First-principles data

Q: What does WC give for tetragonal Sr₃PbSe₄ in #123 ((001) biaxial strain, ε = +0.5%)?
A: The computed minimum direct band gap is 1.261 eV.

Task: estimate the TPSSh result for monoclinic Al₃PAsSb in #8 (under +6.75% shear between [010] and [001]).
Answer: computed minimum direct band gap 1.360 eV

Q: What does GGA-PBEsol give for orthorhombic In₅P₄As in #44?
A: The computed minimum direct band gap is 0.323 eV.

Task: estimate the HSE result for monoclinic PNO in #9 ((001) biaxial strain, ε = +3%).
Answer: computed minimum direct band gap 6.913 eV, ΔE vs. the undeformed cell 5.478 meV/atom and mean biaxial stress (tension positive) 2.562 GPa

Task: estimate the DD-RSH-CAM+SOC result for rhombohedral Ga₂Al₅P₇ in #160 (lattice fixed to that of Ga₂Al₅As₇).
Answer: computed minimum direct band gap 2.466 eV

Task: estimate the r²SCAN result for monoclinic MgCd₂ZnSe₄ in #6 (under 0.5 GPa pressure).
Answer: computed minimum direct band gap 1.642 eV

Q: What does M06 give for ZnGa2SiN4 in I-42m (on the lattice of ZnIn2SiN4)?
A: The computed minimum direct band gap is 3.256 eV.

Task: estimate the revTPSS result for monoclinic Mg₆S₅ in #12.
Answer: computed minimum direct band gap 1.480 eV

Q: What does M06-SX give for trigonal MgZn₃Se₂Te₂ in #156?
A: The computed minimum direct band gap is 1.532 eV.

As measured, AlAs (F-43m) has a smallest direct gap of 3.13 eV.
Q: What does HSE give for wurtzite aluminum arsenide in #186?
A: The computed minimum direct band gap is 2.541 eV.

Q: What does mTASK give for monoclinic InGaAl₄P₂As₄ in #8 ((100) plane strained biaxially by +3%, remaining dimensions unchanged)?
A: The computed minimum direct band gap is 2.647 eV.

Task: estimate the HSE result for monoclinic BiSbV₂O₈ in #3.
Answer: computed minimum direct band gap 3.608 eV

Task: estimate the evGW0@r2SCAN result for trigonal MgHg₂Zn₃S₆ in #156 (under 1.5 GPa pressure).
Answer: computed minimum direct band gap 2.011 eV

Task: estimate the GW (G0W0 from PBE) result for tetragonal BaScF₅ in #123.
Answer: computed minimum direct band gap 9.166 eV

Q: What does HSE give for tetragonal gallium tantalate in #109?
A: The computed minimum direct band gap is 4.014 eV.

Q: What does LDA give for monoclinic Sr₂Ca₂Mg₂AsP₃ in #8?
A: The computed minimum direct band gap is 1.254 eV.

Task: estimate the AM05 result for rhombohedral potassium niobate ((11-20) biaxial strain, ε = +2%).
Answer: computed minimum direct band gap 3.002 eV

Task: estimate the r²SCAN result for rhombohedral LiCdSeI in #160 (lattice fixed to that of LiHgSeI).
Answer: computed minimum direct band gap 1.782 eV

Q: What does mTASK give for rhombohedral Pb₅Se₄Te in #166?
A: The computed minimum direct band gap is 1.510 eV.

Task: estimate the r2SCAN+rVV10 result for rhombohedral NiCrF₆ in #148.
Answer: computed minimum direct band gap 0.491 eV

Task: estimate the HSE result for NaAu3ZrTe4 in P-43m.
Answer: computed minimum direct band gap 1.671 eV

Task: estimate the PBEsol0+SOC result for rhombohedral Ga₅P₂As₂Sb in #160 ((10-10) biaxial strain, ε = +1%).
Answer: computed minimum direct band gap 0.891 eV, ΔE vs. the undeformed cell 2.361 meV/atom and mean biaxial stress (tension positive) 1.662 GPa

Q: What does GGA-PBEsol give for rhombohedral Zn₂TiGeO₆ in #146?
A: The computed minimum direct band gap is 2.939 eV.

Q: What does PBE0@PBE give for GaAlSb2 in P3m1?
A: The computed minimum direct band gap is 1.408 eV.

Q: What does GGA-PBEsol give for rhombohedral SrMgNBr in #166?
A: The computed minimum direct band gap is 2.084 eV.

Q: What does CAM-B3LYP give for orthorhombic Ga₃PSb₂ in #25?
A: The computed minimum direct band gap is 2.930 eV.

Experiment gives unstrained Ba3Lu4O9 (R3) a band gap of 5.64 eV (powder, diffuse reflectance).
Q: What does HSE give for rhombohedral Ba₃Lu₄O₉ in #146 ((10-10) biaxial strain, ε = +1.2%)?
A: The computed minimum direct band gap is 4.939 eV.

Q: What does HSE give for BaSrSn2N4 in I-4?
A: The computed minimum direct band gap is 2.276 eV.

Task: estimate the r²SCAN result for monoclinic Rb₅Na₃S₄ in #6.
Answer: computed minimum direct band gap 2.248 eV

Task: estimate the HSE result for orthorhombic B₄P₂AsSb in #25.
Answer: computed minimum direct band gap 1.456 eV

Q: What does GGA-PBEsol give for rhombohedral K₂InBiI₆ in #148?
A: The computed minimum direct band gap is 0.859 eV.

Q: What does HSE give for tetragonal BaPbO3 in I4/mcm (+2% biaxial strain in the (100) plane, other dimensions held)?
A: The computed minimum direct band gap is 0.309 eV.